First-principles data

MACE-MPA-0 (machine-learned potential) run on Cu3Pt [Pm-3m] finished: longitudinal sound velocity vl (polycrystalline) = 4.320 km s⁻¹, polycrystalline transverse sound velocity = 2.156 km s⁻¹, θD from the mean sound velocity = 306.4 K
PBE+D3(BJ) run on 3R-MoSSe [R3m], +2% uniaxial strain along [11-20], other dimensions held (remark: without LO-TO splitting) finished: highest-frequency Γ mode without LO–TO splitting = 432 cm⁻¹; vs lab value: MoSSe (Janus 2H-type monolayer, P3m1): highest zone-centre phonon = 444 cm⁻¹ (monolayer, 10 K, Raman)
DFT (PBE) run on BaMgTi2O6 [Amm2] finished: mean atomic volume = 13 Å3/atom
DFT (PBE) run on Zr5Al2C3 [R-3m], on the lattice of Ti5Al2C3 finished: mean nearest-neighbour distance = 2.290 angstrom, average Zr-site bond length (first coordination sphere) = 2.189 angstrom
PET-MAD-S 1.6 (machine-learned potential) run on α-quartz SiO2 [P3221], -1% uniaxial strain along [11-20] finished: mean atomic volume = 13 Å3/atom; vs lab value: unstrained SiO2 (P3121): volume = 12.58 Å³/atom (diffraction)
PBEsol+U run on CoTe2Zn [P-4m2] finished: maximum local spin moment = 2.286 μ_B
DFT (PBE) run on S5TeZn6 [Cm], -1% uniaxial strain parallel to [100] finished: lattice parameter a = 20.25 angstrom, cell length b = 3.958 angstrom, c-axis lattice parameter = 6.812 angstrom, crystal density = 4.372 g/cc, mean nearest-neighbour distance = 2.373 angstrom, minimum distance from Zn to its nearest neighbors = 2.325 angstrom
RPBE run on tetragonal perovskite strontium hafnium oxide finished: computed energy band gap = 4.0 eV; vs lab value: SrHfO3 (cubic perovskite, Pm-3m): band gap = 6.1 eV
HSE06@PBE run on cubic lanthanum aluminum oxide, +2.4% isotropic strain within the (001) plane finished: computed direct gap Eg,dir = 4.996 eV; vs lab value: unstrained LaAlO3 (perovskite, R-3c): band gap = 5.6 eV
PET-MAD-S 1.6 (machine-learned potential) run on TaNbCN [P4/mmm] (remark: without LO-TO splitting) finished: highest-frequency Γ mode without LO–TO splitting = 520 cm⁻¹
DFT (PBEsol) run on zinc tin trioxide [R32], under an applied pressure of 5 GPa finished: mean atomic volume = 11 Å3/atom
DFT (PBE) run on HfSn2GeO8 [Cm] finished: crystal density = 6.357 g/cc, mean nearest-neighbour distance = 1.996 angstrom, lattice parameter a = 11.01 angstrom, cell length b = 3.975 angstrom, c-axis lattice parameter = 7.872 angstrom, lattice parameter β (conventional cell) = 110.7 °